Simulation summary

- KCo2Se2 [I4/mmm]: DFT (r2SCAN) magnetic moment 0.00 μ_B/atom
- K₂Cu₃P₄O₁₂F₄ [P2₁/c, no. 14]: DFT (r2SCAN) magnetic moment 0.04 μ_B/atom
- TlAuUS3 [Cmcm]: r2SCAN+rVV10 magnetic moment 0.00 μ_B/atom
- Fe₃Ga₄ [C2/m, no. 12]: DFT (r2SCAN) magnetic moment 0.00 μ_B/atom [measured: net moment = 0.643 μB/atom (at a low temperature, from the saturation magnetisation, on a single crystal)]